When triclinic Hf2TiNbO8 (space group P1, no. 1) is calculated with SevenNet-0 (machine-learned potential), the energy of formation is -3.14 eV per atom.
When rhombohedral Cr4MoN5 (space group R-3m, no. 166) is calculated with GGA-PBE (remark: doubtful), the density of states within about 0.2 eV of the Fermi level is 0.864 states/eV per atom.
We ran r²SCAN on Li3OCl (space group Pm-3m) (+2.25% biaxial strain in the (111) plane, other dimensions held) and found that its energy relative to the unstrained cell is 4.880 meV/atom and its mean in-plane stress, positive in tension is 2.977 GPa.
We ran PET-OMat-S (machine-learned potential) on hexagonal PdCoSi (space group P-62m, no. 189) and found that its elastic constant C44 is 103.3 GPa, its Poisson's ratio (Hill average) is 0.327, its longitudinal speed of sound in a polycrystal is 5.841 km/s, its transverse speed of sound in a polycrystal is 2.963 km/s and its elastic Debye temperature is 424.0 K.
We ran GGA-PBE on a 2D sheet of VSSe (+0.5% equibiaxial in-plane strain) and found that its mean distance to the nearest neighbour is 2.387 Å, its height between the outermost atoms is 3.167 Å, its shortest distance from V to its first shell of neighbours is 2.331 Å and its longest distance from V to its first shell of neighbours is 2.532 Å.
When rhombohedral iron(III) oxide (space group R-3c, no. 167) (under biaxial strain of -4.5% in the (0001) plane, other dimensions fixed) is calculated with GGA-PBEsol (remark: doubtful), the energy relative to the unstrained cell is 76.10 meV/atom.
We ran GGA-PBEsol on tetragonal BaPbZr2O6 (space group I4mm, no. 107) (-0.5% uniaxial deformation along [100]) (remark: doubtful) and found that its mean electron mass is 0.58 electron masses.
As measured, NbN (Fm-3m) has a shear modulus of 165 GPa (Voigt average of elastic constants measured by neutron scattering), a Young's modulus of 360 GPa (cubic, 298 K) and a Poisson's ratio of 0.26 (sound velocity). We ran GGA-PBE on rock-salt niobium nitride and found that its density of states within about 0.2 eV of the Fermi level is 0.501 states/eV per atom, its mean Fermi velocity is 8.147 10⁵ m/s, its shear modulus (Hill average) is 124.3 GPa, its Young's modulus (Hill average) is 328.9 GPa, its energy relative to the I41md structure is 148.3 meV/atom and its Poisson's ratio (Hill average) is 0.323.
We ran GGA-PBEsol on hexagonal Mn3Pd (space group P-6m2, no. 187) (remark: doubtful) and found that its density of states within about 0.2 eV of the Fermi level is 1.336 states/eV per atom, its mean Fermi velocity is 2.434 10⁵ m/s, its spin polarisation near the Fermi level is 7.45 % and its largest spin moment on one atom is 0.960 μB.
We ran rev-vdW-DF2 on Sr2Ca2As2O (space group Cmm2) (-2% biaxial strain in the (100) plane) and found that its mean electron mass is 0.26 electron masses.
When trigonal hafnium titanate (space group P-3m1, no. 164) is calculated with GGA-PBE, the volume is 27.2 Å³ per atom.
We ran GGA-PBEsol on tetragonal Ge5SiN8 (space group I-4, no. 82) ((001) plane strained biaxially by +0.5%) and found that its mean electron mass is 0.25 electron masses.